Calculated properties

compound	space group	system	functional	computed band gap [eV]	observed
TaNb$_{5}$C$_{6}$	R32	at 3 GPa	DFT (LDA)	0.00	-
VSSe	-	two-dimensional structure	MS2	0.52	-
alpha-titanium	-	+0.5% biaxial strain in the (0001) plane	DFT-PBEsol	0.00	unstrained Ti (P63/mmc): band gap 0 eV (a metal, no gap)
Re4S5Te3	#6	-	DFT (LDA)	0.00	-
Ca3Ag3P2As	P-6	-	DFT-PBEsol	0.00	-
tin(IV) oxide	P4$_{2}$/nmc	-	GW (G₀W₀@PBE)	1.76	SnO2 (rutile, P42/mnm): band gap 3.8 eV (powder, UV-vis-NIR diffuse reflectance)
rutile (titanium(IV) oxide)	-	+3% biaxial strain in the (110) plane	vdW-DF2	1.55	unstrained TiO2 (rutile, P42/mnm): band gap 3.03 eV (direct forbidden)
CsRbMg$_{2}$Cl$_{6}$	P$\bar{6}$m2	-3% biaxial strain in the (0001) plane	PBE0@PBE	7.23	-
InCrBr$_{3}$	P2$_{1}$/c	-1.5% biaxial strain in the (001) plane, other dimensions held	rev-vdW-DF2	0.24	-
NaBiHf$_{2}$O$_{6}$	P4mm	-	GW (G₀W₀@PBE)	3.90	-
niobia	P2/m	-	WC	1.67	band gap 3.1 eV (monoclinic, powder, diffuse reflectance spectroscopy)
In3GaPAs3	Pmm2	-	DFT-PBEsol	0.00	-